Computed values

monoclinic yttrium fluoroselenide (YSeF) (C2/m) by GGA-PBEsol -> mean electron effective mass 0.67 m_e
monoclinic TaBiBa₂O₆ by HSE -> calculated band gap 3.53 eV; vs observed: TaBiBa2O6 (R-3): band gap = 3.2 eV (film, 40 nm, optical absorption)
wolframite nickel(II) tungstate, [010] axis strained uniaxially by +1.5% by GGA-PBEsol -> net magnetic moment 0.33 μB/atom
tetragonal Mo₂W₂TiTa (I4/mmm) by HSE -> formation energy -0.10 eV/atom
Au2HgSnS2Te2 (Fmm2) by TASK -> calculated smallest direct gap 0.191 eV
trigonal BaTeWO₆ (P3) by GGA-PBEsol -> volume 16.1 Å³/atom
LuNiC2 (P4/nmm) by HSE -> formation energy -0.28 eV/atom
orthorhombic SnCu₂Se₂Te (Imm2) by MACE-MPA-0 (machine-learned potential) -> volume 25.8 Å³/atom
monoclinic C₆H₁₀O₆ (C2) by r²SCAN -> calculated band gap 4.83 eV
rhombohedral TiBaP₂ (R-3m), with the lattice vectors of BaHfP₂ by PET-OMat-S (machine-learned potential) -> bulk modulus 52 GPa
tetragonal PbNaSeF (P4/nmm) by GGA-PBEsol (remark: doubtful) -> hole mass (harmonic mean over directions) 0.951 m_e
orthorhombic Ni₅Pt₆Co (Cmmm) by GGA-PBEsol -> net magnetic moment 0.62 μB/atom